Task: estimate the GGA-PBE result for In<sub>2</sub>Mn<sub>3</sub>O<sub>8</sub> in C2.
Answer: magnetic moment 0.23 μB per atom

Q: What does r²SCAN give for MoO<sub>6</sub>PbRa<sub>2</sub> in R-3?
A: The magnetic moment is 0.00 μB per atom.

Q: What does r²SCAN give for CoCuILa<sub>2</sub> in P-6m2?
A: The magnetic moment is 0.00 μB per atom.

Q: What does r²SCAN+rVV10 give for AuKTe<sub>4</sub> in P2/c?
A: The magnetic moment is 0.00 μB per atom.

Q: What does r²SCAN give for Cu<sub>4</sub>O<sub>4</sub>Si in I-4m2?
A: The magnetic moment is 0.00 μB per atom.

Q: What does GGA-PBE give for D019 YMg3 in P63/mmc?
A: The magnetic moment is 0.00 μB per atom.

Q: What does r²SCAN give for Ta2Re2Co3 in P6/mmm?
A: The magnetic moment is 0.00 μB per atom.

Q: What does r²SCAN+rVV10 give for Br<sub>12</sub>Li<sub>5</sub>Tl<sub>3</sub> in P1?
A: The magnetic moment is 0.00 μB per atom.

Q: What does GGA-PBE give for CrPd<sub>3</sub>Zr<sub>2</sub> in P-3m1?
A: The magnetic moment is 0.58 μB per atom.

Task: estimate the GGA-PBE result for ErAl3O6 in C2/c (remark: 4f moments left out).
Answer: magnetic moment 0.00 μB per atom

Task: estimate the r²SCAN result for AsCeHgN in P4/nmm.
Answer: magnetic moment 0.00 μB per atom

Q: What does r²SCAN+rVV10 give for Cl<sub>6</sub>Cs<sub>2</sub>SbTl in Fm-3m?
A: The magnetic moment is 0.00 μB per atom.

Q: What does r²SCAN give for MnFe4Si3 in Cmcm (remark: the magnetic order is undecided)?
A: The magnetic moment is 0.00 μB per atom.
In the lab, MnFe4Si3 (alloy, P63/mcm) shows a saturation moment per atom of 0.9523 μB (20 K, vibrating-sample magnetometry).

Task: estimate the PBE0 result for Al<sub>2</sub>BeO<sub>4</sub> in R3m.
Answer: magnetic moment 0.00 μB per atom

Q: What does r²SCAN give for TiAgZn in P63/mmc?
A: The magnetic moment is 0.00 μB per atom.

Task: estimate the GGA-PBE result for La<sub>2</sub>Mg<sub>2</sub>S<sub>5</sub> in Cmc2<sub>1</sub>.
Answer: magnetic moment 0.00 μB per atom

Q: What does GGA-PBE give for K2CuVSe4 in Fddd?
A: The magnetic moment is 0.00 μB per atom.

Q: What does r²SCAN+rVV10 give for CoHf<sub>3</sub>Pt<sub>2</sub>Se<sub>12</sub> in P-31m?
A: The magnetic moment is 0.00 μB per atom.

Task: estimate the GGA-PBE result for BrCuHgSe in Pmma.
Answer: magnetic moment 0.00 μB per atom

Q: What does GGA-PBE give for Cl<sub>5</sub>Cs<sub>2</sub>MnRb in I4/mcm?
A: The magnetic moment is 0.00 μB per atom.

Task: estimate the GGA-PBE result for K<sub>2</sub>NiO<sub>2</sub> in Immm.
Answer: magnetic moment 0.00 μB per atom

Task: estimate the r²SCAN result for NaPb in R-3m.
Answer: magnetic moment 0.00 μB per atom

Task: estimate the r²SCAN result for CoIr<sub>2</sub>Pd<sub>2</sub> in P-3m1.
Answer: magnetic moment 0.00 μB per atom

Q: What does GGA-PBE give for AgF<sub>5</sub> in P2<sub>1</sub>/c?
A: The magnetic moment is 0.00 μB per atom.